First-principles data

Fe$_4$Co$_3$Ni (No. 229) by r2SCAN meta-GGA → mean atomic volume 11.4 Å³/atom
MoSbS$_4$ (No. 1) by r2SCAN+rVV10 → E$_{form}$ -0.56 eV atom⁻¹
Cu$_9$GeV$_3$Se$_{12}$ (No. 35) by r2SCAN meta-GGA → mean atomic volume 21.7 Å³/atom
Fe$_3$Ir$_4$Ga (No. 229) by r2SCAN meta-GGA → calculated VBM–CBM gap 0.00 eV
In$_2$O$_3$ (No. 137) by r2SCAN meta-GGA → mean atomic volume 13.5 Å³/atom; vs measured: In2O3 (R-3c): volume 12.61 Å³/atom (diffraction)
Cu$_2$TiO$_5$ (No. 63) by r2SCAN+U → magnetization M 0.00 μB/atom
ReBr$_2$Cl$_2$ (No. 10) by HSE06+D3 → E$_{form}$ -0.51 eV atom⁻¹
YReNSeF2 (R-3m) by r2SCAN+rVV10 → E$_{form}$ -2.29 eV atom⁻¹
CoNi2P (Pnma) by r2SCAN+rVV10 → magnetization M 0.42 μB/atom
Li22PdTe12 (P-4m2), double counting: fixed, bands: r2scan, kelvin: 600 by r2SCAN+DMFT at 600 K with a fixed double counting → relative DMFT spectral weight of the magnetic ions at the poorer gap edge (taken as 0 for no gap or a gap set by a wide band) 0.00 %
Sr$_3$YFeN$_4$ (No. 14) by r2SCAN meta-GGA → maximum local magnetic moment 1.79 μB, magnetic polarization J 0.00 T, E(lowest non-FM order) − E(FM) -2 meV per magnetic atom
Fe$_8$Co$_2$Al$_9$Si (No. 83), double counting: fixed, bands: pbesol, kelvin: 600 by PBEsol+DMFT at 600 K with a fixed double counting → relative DMFT spectral weight of the magnetic ions at the poorer gap edge (taken as 0 for no gap or a gap set by a wide band) 0.00 %
Au$_2$HgAs$_2$ (No. 63) by HSE06 hybrid DFT → calculated VBM–CBM gap 0.60 eV
KFeSe$_2$ (No. 15) by r2SCAN meta-GGA → E$_{form}$ -0.89 eV atom⁻¹
NaBi$_2$VO$_6$ (No. 9) by r2SCAN+rVV10 → mean atomic volume 14.9 Å³/atom
Al$_2$CS (No. 164) by the RPA on formation and cohesion (on r2SCAN's orbitals) → random-phase-approximation (RPA) formation energy -0.82 eV atom⁻¹, RPA atomization energy per atom 4.89 eV atom⁻¹
In2SnO4 (Pc) by r2SCAN+rVV10 → mean atomic volume 14.9 Å³/atom
UNb$_3$ (No. 166) by r2SCAN meta-GGA → E$_{form}$ 0.07 eV atom⁻¹
Ni$_2$Pd$_{13}$ (2$\bar{1}$0) (No. 2) by r2SCAN meta-GGA → E$_{surf}$ 1.54 J m⁻²
ZnMnO$_2$ (No. 156) by r2SCAN+U → magnetization M 0.00 μB/atom
Sr$_8$V$_6$O$_{19}$ (No. 5) by r2SCAN+U → elastic shear modulus 80 GPa, modulus of elasticity in tension 203 GPa
InAlSn$_3$N$_4$ (No. 6) by r2SCAN+rVV10 → E$_{form}$ -0.33 eV atom⁻¹
CoPb (Immm) by r2SCAN meta-GGA → E$_{form}$ 0.14 eV atom⁻¹
Li$_3$MgFe$_4$As$_4$ (No. 25) by r2SCAN meta-GGA → compression modulus 63 GPa
Fe$_3$Ti$_2$N$_3$ (No. 139) by r2SCAN meta-GGA → magnetization M 1.02 μB/atom
TaNF$_2$ (No. 113) by r2SCAN+rVV10 → E$_{form}$ -2.55 eV atom⁻¹
MnZnSb$_2$ (No. 14) by r2SCAN+rVV10 → crystallographic density D$_x$ 6.33 g/cc, cohesive energy 2.71 eV atom⁻¹, DOS at E$_F$ 0.068 per eV per atom
SnGeS$_3$ (102) (No. 62) by r2SCAN+rVV10 → E$_{surf}$ 0.24 J m⁻²
Ti$_2$Si$_5$ (No. 115) by PET-MAD, harmonic, on a structure that the potential relaxed and DFT didn't → minimum optical mode frequency at Γ from a machine-learning force field (MLFF, imaginary modes negative) 14 cm⁻¹, highest Γ-point phonon frequency without LO-TO splitting (machine-learning potential) 563 cm⁻¹, phonon ω$_{min}$ over cell-doubling q (ML potential, < 0 if imaginary) 6 cm⁻¹, wavenumber of the largest imaginary mode from a machine-learned force field (written as negative, 0 if absent) 0 cm⁻¹, highest phonon wavenumber calculated with a machine-learning force field 563 cm⁻¹, MLIP-predicted mean phonon wavenumber 290 cm⁻¹
Ba$_4$HfIr$_2$O$_{12}$ (No. 166) by r2SCAN meta-GGA (remark: the magnetic order is undecided) → magnetization M 0.00 μB/atom
FeAlRh$_2$O$_6$ (No. 187) by r2SCAN+U → E$_{form}$ -1.73 eV atom⁻¹
ScInN2 (P4/mmm) by r2SCAN meta-GGA → E$_{form}$ -0.99 eV atom⁻¹